How well do first-principles methods describe defect chalcopyrite HgIn2Se4?

Lattice constant c
- calculated, revTPSS: 11.62 Å
- calculated, DFT-LDA: 11.41 Å
- calculated, RPBE: 12.02 Å
- calculated, r2SCANh: 11.64 Å
- calculated, revPBE: 11.96 Å
- calculated, GGA-PBEsol: 11.54 Å
- calculated, AM05: 11.64 Å
- calculated, optB86b-vdW: 11.64 Å
- calculated, PBE0: 11.66 Å
- calculated, r2SCAN+D3: 11.58 Å
- calculated, rVV10: 11.79 Å
- calculated, GGA-PBE: 11.8 Å
- calculated, vdW-DF-cx: 11.56 Å
- calculated, HSE: 11.68 Å
- experiment: 11.8 Å (defect chalcopyrite, 298 K)
- experiment: 11.78 Å (tetragonal)
- experiment: 11.66 Å (tetragonal)
- experiment: 11.7 Å (defect chalcopyrite, 298 K)

Lattice constant a
- calculated, vdW-DF3-opt2: 5.881 Å
- calculated, PBE0: 5.948 Å
- calculated, PBE+D3: 5.862 Å
- calculated, r²SCAN: 5.944 Å
- calculated, HSEsol: 5.856 Å
- calculated, GGA-PBE: 6.015 Å
- calculated, vdW-DF-cx: 5.852 Å
- calculated, r2SCAN+rVV10: 5.877 Å
- calculated, rev-vdW-DF2: 5.901 Å
- calculated, BEEF-vdW: 6.074 Å
- calculated, GGA-PBEsol: 5.846 Å
- calculated, SCAN: 5.903 Å
- calculated, HSE: 5.952 Å
- calculated, DFT-LDA: 5.757 Å
- experiment: 5.752 Å (tetragonal)
- experiment: 5.764 Å